First-principles data

ordered Mg$_{0.25}$Zn$_{0.75}$O (space group Pm, no. 6) was studied in DFT-r2SCAN, where its CBM effective mass equals 0.25 m_e. the Ag$_2$In$_3$(0001) surface (space group P$\bar{3}$m1, no. 164) (17.5 Å thick film) was studied in DFT-r2SCAN (remark: doubtful), where its mean density of states in a window of roughly ±0.2 eV centred on E$_F$ equals 0.307 states/eV per atom. Within MACE-MPA-0 (machine-learned potential), the Cu$_3$In$_2$AlO$_6$(100) surface (space group C2/m, no. 12) (21.1 Å thick film) is found to have a specific surface energy of 1.6 J/m². The $\mathrm{V_{Se}}^{×}$ defect in ordered ZnS$_{0.5}$Se$_{0.5}$ (space group C222, no. 21) (biaxially strained by +0.75% in the (110) plane ({100} in cubic notation), cell of 32 atoms, elemental reference states) was studied in PBE+D3(BJ) (remark: doubtful: it includes the strain energy of another functional's geometry), where its defect formation enthalpy ΔH$_f$ equals 3.7 eV. Li$_3$Al$_2$ (space group R$\bar{3}$m, no. 166) was studied in PET-OMAD-S (machine-learned potential), where its formation energy from the elements equals -0.2 eV atom⁻¹. The (11-20) surface of Si2CGe (space group R3m) (10.1 Å film) was studied in DFT-PBEsol, where its mean nearest-neighbour (NN) spacing equals 2.017 angstrom, its film thickness t from the outermost nuclear positions equals 10.24 angstrom and its min. internuclear distance equals 1.832 angstrom. Within DFT-PBE, the Si$_3$CGe$_2$(11$\bar{2}$0) surface (space group P3m1, no. 156) (3.6 Å thick film) is found to have an IP of 4.7 eV. Within DFT-PBE, monoclinic ZrO$_2$ (space group P2$_1$/c, no. 14) (remark: doubtful: it includes the strain energy of another functional's geometry) is found to have a formation energy from the elements of -3.4 eV atom⁻¹. As measured, it has a formation enthalpy of -258.5 kcal/mol (monoclinic, 298 K). A freestanding sheet of orthorhombic GeSe (1-layer slab) was studied in DFT (LDA), where its CBM depth below vacuum equals 3.6 eV. In the lab, GeSe (Pnma) shows an electron affinity of 4.27 eV (ionisation energy less the band gap). Within DFT-PBEsol, a neutral H interstitial in Pt2Si3 (space group P63/mmc) (30-atom cell, Pt-rich) is found to have a defect formation enthalpy ΔH$_f$ of 0.9 eV. the PtAl(110) surface (space group P4/mmm, no. 123) (13.7 Å thick film) was studied in AM05 (remark: doubtful: it includes the strain energy of another functional's geometry), where its specific surface energy equals 1.1 J/m². La$_2$SSe$_2$ (space group P$\bar{6}$m2, no. 187) was studied in HSE06@PBE, where its theoretical largest eigenvalue gap in the neighborhood of the Fermi level equals 2.374 eV and its theoretical electronic gap between occupied and empty levels equals 2.374 eV.